Computed values

When AlBNP (P-6m2) is calculated with PBE+D2 (remark: doubtful), the average high-frequency dielectric constant is 11.30.
We ran GGA-PBEsol on Ga1 In5 P6 (No. 157) (remark: doubtful) and found that its average high-frequency dielectric constant is 10.89 and its zero-frequency electronic refractive index (directional average) is 3.299.
When Al1 As2 B1 (No. 115) is calculated with GGA-PBEsol (remark: doubtful), the average high-frequency dielectric constant is 11.66 and the zero-frequency electronic refractive index (directional average) is 3.414.
We ran GGA-PBEsol on C2 Hf1 Si1 (No. 186) (at 10 GPa) (remark: doubtful) and found that its average high-frequency dielectric constant is 13.34 and its zero-frequency electronic refractive index (directional average) is 3.652.
When Al4P3As (Amm2) (+2.4% uniaxial strain along [010]) is calculated with GGA-PBEsol (remark: doubtful), the average high-frequency dielectric constant is 8.637 and the zero-frequency electronic refractive index (directional average) is 2.939.
We ran GGA-PBEsol on O3 Sr1 Ti1 (No. 38) (+0.8% uniaxial strain along [100]) (remark: doubtful: the cell may not be fully relaxed) and found that its average high-frequency dielectric constant is 6.283. When unstrained O3 Sr1 Ti1 (cubic perovskite, Pm-3m) is measured, the electronic permittivity is 5.1 (single crystal, ellipsometry).
We ran GGA-PBEsol on AlSb (F-43m) and found that its average high-frequency dielectric constant is 11.91, its zero-frequency electronic refractive index (directional average) is 3.451 and its optical birefringence (extraordinary minus ordinary) is 0.000. When AlSb (F-43m) is measured, the electronic permittivity is 10.2 (optical dielectric constant) and the refractive index is 3.4 (approximate).
We ran GGA-PBEsol on Al2 As1 Ga2 P3 (No. 6) (+3.6% biaxial strain in the (100) plane) (remark: doubtful) and found that its average high-frequency dielectric constant is 10.72 and its zero-frequency electronic refractive index (directional average) is 3.275.
We ran GGA-PBEsol on Au1 Rb1 Se1 (No. 63) (+1.5% biaxial strain in the (001) plane) and found that its average high-frequency dielectric constant is 4.800 and its zero-frequency electronic refractive index (directional average) is 2.191.
When 2H-SiC (-2.25% uniaxial strain along [11-20]) is calculated with GGA-PBE, the average high-frequency dielectric constant is 7.000 and the zero-frequency electronic refractive index (directional average) is 2.646. In the lab, unstrained SiC (2H, P63mc) shows an electronic permittivity of 6.51 (in the basal plane) and a refractive index of 2.6686 (at 500 nm).
We ran GGA-PBE on hexagonal ZnTe (No. 186) (+2.4% biaxial strain in the (0001) plane, other dimensions held) (remark: doubtful) and found that its average high-frequency dielectric constant is 9.091. Experimentally, unstrained ZnTe (cubic, F-43m) has an electronic permittivity of 7.3 (300 K).
When cubic CdS (No. 216) (+0.75% biaxial strain in the (111) plane) is calculated with GGA-PBE (remark: doubtful), the average high-frequency dielectric constant is 6.268 and the zero-frequency electronic refractive index (directional average) is 2.504. Experimentally, unstrained CdS (hawleyite, F-43m) has a refractive index of 2.5 (at 589 nm). Experimentally, unstrained CdS (zincblende, F-43m) has an electronic permittivity of 5.27.
When S1 Sn1 (No. 62) (-2.4% biaxial strain in the (010) plane) is calculated with GGA-PBEsol (remark: doubtful), the average high-frequency dielectric constant is 21.51 and the zero-frequency electronic refractive index (directional average) is 4.638. As measured, S1 Sn1 (Pnma) has a refractive index of 3.6 (single crystal, doped, infrared reflectivity). As measured, unstrained S1 Sn1 (Pnma) has an electronic permittivity of 14 (single crystal, along c, 300 K, oscillator fit to polarised far-infrared reflectivity).
When ordered ZnS0.25Se0.75 (No. 187) is calculated with PBEsol+U (remark: doubtful), the average high-frequency dielectric constant is 7.037 and the zero-frequency electronic refractive index (directional average) is 2.653.
We ran GGA-PBEsol on anatase TiO2 (I41/amd) (+1% uniaxial strain along [110]) and found that its average high-frequency dielectric constant is 6.738 and its zero-frequency electronic refractive index (directional average) is 2.596. As measured, unstrained TiO2 (anatase, I41/amd) has an electronic permittivity of 6.25 (at 600 nm) and a refractive index of 2.55 (powder).
When ScAlN2 (C2/m) is calculated with GGA-PBEsol (remark: doubtful), the average high-frequency dielectric constant is 8.239 and the zero-frequency electronic refractive index (directional average) is 2.870.
We ran GGA-PBEsol on Br6 Cs2 Pt1 (No. 225) (on the lattice of Cs2PtCl6) (remark: doubtful) and found that its average high-frequency dielectric constant is 4.860 and its zero-frequency electronic refractive index (directional average) is 2.204. As measured, unstrained Br6 Cs2 Pt1 (Fm-3m) has a refractive index of 1.972 (powder, at 589 nm, grain immersion in white light).
When rocksalt LiCl (+3% biaxial strain in the (111) plane) is calculated with GGA-PBEsol, the average high-frequency dielectric constant is 3.025, the zero-frequency electronic refractive index (directional average) is 1.739, the optical birefringence (extraordinary minus ordinary) is -0.003 and the frequency of the lowest Γ-point optical mode (negative values denote imaginary frequencies) is 174.7 cm^-1. In the lab, unstrained LiCl (Fm-3m) shows an electronic permittivity of 2.76 (square of refractive index, labelled sodium D line) and a refractive index of 1.663 (at 589 nm, grain immersion in white light).
When brucite-type H2CdO2 (-0.5% uniaxial strain along [0001]) is calculated with DFT-LDA, the average high-frequency dielectric constant is 3.718, the zero-frequency electronic refractive index (directional average) is 1.928, the optical birefringence (extraordinary minus ordinary) is -0.229 and the frequency of the lowest Γ-point optical mode (negative values denote imaginary frequencies) is 254.3 cm^-1. When unstrained H2CdO2 (P-3m1) is measured, the refractive index is 1.7 (at 589 nm, least principal value).
When CdI2-type NiO2 (+1% biaxial strain in the (0001) plane, other dimensions held) is calculated with PBE+D3(BJ) (remark: doubtful), the average high-frequency dielectric constant is 13.34.
When TiGeO4 (Cmmm) is calculated with GGA-PBE (remark: doubtful), the average high-frequency dielectric constant is 6.029 and the zero-frequency electronic refractive index (directional average) is 2.455.
When beta-NaS (+1% uniaxial strain along [0001], other dimensions held) is calculated with GGA-PBE (remark: doubtful), the average high-frequency dielectric constant is 4.038 and the zero-frequency electronic refractive index (directional average) is 2.009.
We ran DFT-LDA on BaCuTeF (P4/nmm) (remark: doubtful) and found that its average high-frequency dielectric constant is 7.439 and its zero-frequency electronic refractive index (directional average) is 2.728.
When Mg1 O3 Ti1 (No. 140) is calculated with DFT-LDA, the average high-frequency dielectric constant is 6.387, the zero-frequency electronic refractive index (directional average) is 2.527 and the optical birefringence (extraordinary minus ordinary) is -0.022. Measurements on Mg1 O3 Ti1 (geikielite (hexagonal), R-3) find a refractive index of 2.19 (mean index).